Computed values

When Mn2Fe5Co [P3m1, #156] is calculated with MEAM (force field), the lowest optical phonon at the zone centre (negative if imaginary) is 41.26 cm⁻¹. We ran HSE on VSn2TaO8 [Immm, #71] and found that its theoretical band gap is 2.26 eV. We ran r²SCAN on La3Cd2Sn4 [C2/m, #12] and found that its density of states within about 0.2 eV of the Fermi level is 0.448 states/eV per atom. When MgO [R3m] is calculated with HSE, the theoretical band gap is 5.25 eV. As measured, MgO (Fm-3m) has a band gap of 7.8 eV (direct). When Ag2SiS3 [P21/c, #14] (under uniaxial strain of +3% in the [010] direction, other dimensions fixed) is calculated with r²SCAN, the mean distance to the nearest neighbour is 2.268 Å, the shortest distance from Si to its first shell of neighbours is 2.098 Å and the longest distance from Si to its first shell of neighbours is 2.185 Å. We ran GGA-PBEsol on LiLaO2 [R-3m, #166] and found that its volume is 14.0 Å³/atom. When Ag2InO4 [I41/a, #88] is calculated with GGA-PBEsol, the density of states within about 0.4 eV of the Fermi level is 0.468 states/eV per atom. We ran GGA-PBEsol on Ca2LaNbO6 [P21/c] (+1% uniaxial strain along [001], other dimensions held) and found that its mean electron mass is 1.12 m_e. We ran r²SCAN on WMo [Cmm2, #35] and found that its longest distance from W to its first shell of neighbours is 2.745 Å. When NS2 [Im-3] is calculated with r2SCAN+D3(BJ), the Poisson's ratio (Hill average) is 0.287. We ran GGA-PBEsol on Rb2Pt3S4 [Fmmm, #69] (biaxial ε_∥ = -1%, (001) plane) and found that its lowest optical phonon at the zone centre (negative if imaginary) is 52.51 cm⁻¹, its mean electronic relative permittivity is 6.434 and its long-wavelength refractive index (mean over directions) is 2.537. When KBaAs [F-43m] is calculated with HSE (remark: doubtful), the hole mass (harmonic mean over directions) is 1.185 m_e. When AlSr2NbO6 [P4/mmm, #123] (ordering with P4/mmm symmetry, 67% of pairs unlike) is calculated with r2SCAN+rVV10 (remark: doubtful: it includes the strain energy of another functional's geometry), the energy of formation is -3.37 eV/atom. We ran PET-OMAD-S+D3(BJ) (machine-learned potential) on AgCdGaTe3 [Cc, #9] and found that its energy of formation is -0.16 eV/atom. When B2 PdAl (+1.6% biaxial strain in (001), no Poisson relaxation) is calculated with GW (G0W0 from PBEsol), the density of states within about 0.2 eV of the Fermi level is 0.328 states/eV per atom and the mean Fermi velocity is 10.14 10⁵ m/s. When FePd2Ni5 [I4/mmm] (at 3 GPa) is calculated with PBEsol+DMFT, the theoretical band gap is 0.00 eV. We ran GGA-PBEsol on Zr2V4TaMoGe4 [I4mm, #107] and found that its elastic constant C33 is 349.0 GPa, its elastic constant C44 is 92.81 GPa, its Poisson's ratio (Hill average) is 0.342, its longitudinal speed of sound in a polycrystal is 5.626 km/s, its transverse speed of sound in a polycrystal is 2.757 km/s and its elastic Debye temperature is 370.2 K. When C7H7NO3S [P-1, #2] (6 GPa) is calculated with r2SCAN+D3(BJ), the volume is 7.9 Å³/atom. Measurements on C7H7NO3S (P-1) at ambient pressure find a volume of 10.10 Å³/atom (120 K, diffraction). We ran GGA-PBEsol on Nb3CoFe2 [P4/mmm, #123] and found that its net moment is 0.57 μB/atom. When CsKSeF6 [P312] is calculated with PBEsol+D3(BJ), the energy of formation is -2.30 eV/atom. When Au2In2Sb [P-3m1, #164] (biaxial ε_∥ = -1%, (0001) plane) is calculated with vdW-DF3-opt1 (remark: doubtful), the density of states within about 0.2 eV of the Fermi level is 0.377 states/eV per atom. We ran GGA-PBEsol on Rb2LaLuTe4 [P2/m, #10] and found that its energy of formation is -1.36 eV/atom. We ran r²SCAN on NbSn [I4/mmm, #139] and found that its energy of formation is -0.06 eV/atom. When YRh4Si6 [I-42m, #121] is calculated with rev-vdW-DF2 (remark: doubtful: it includes the strain energy of another functional's geometry), the energy of formation is -0.70 eV/atom. We ran SevenNet-0 (machine-learned potential) on BaLa5S8 [I-4, #82] and found that its volume is 24.9 Å³/atom. We ran PET-OMat-S (machine-learned potential) on ScPd2Sb [P63/mmc, #194] and found that its elastic Debye temperature is 242.6 K. When TlSbTe2 [R3m, #160] is calculated with WC (remark: doubtful: the gap is so narrow that the bands may be crossed or inverted), the theoretical band gap is 0.07 eV. We ran HSE on CaGaAsO [P63mc, #186] and found that its mean electron mass is 0.28 m_e. We ran DFT-LDA on B2S3 [P3121, #152] (remark: without LO-TO splitting) and found that its top optical phonon is 981 cm-1. We ran r²SCAN on PtNi6Ge [P-6m2, #187] (ferromagnetic order) and found that its net moment is 0.43 μB/atom. We ran GGA-PBEsol on Li3MoO3H3 [R3] and found that its volume is 9.8 Å³/atom. We ran HSE on BaNb2O6 [Pmma, #51] (biaxial ε_∥ = -0.8%, (010) plane) and found that its theoretical smallest direct gap is 3.865 eV. When unstrained BaNb2O6 (C2221) is measured, the band gap is 3.77 eV (powder, diffuse reflectance).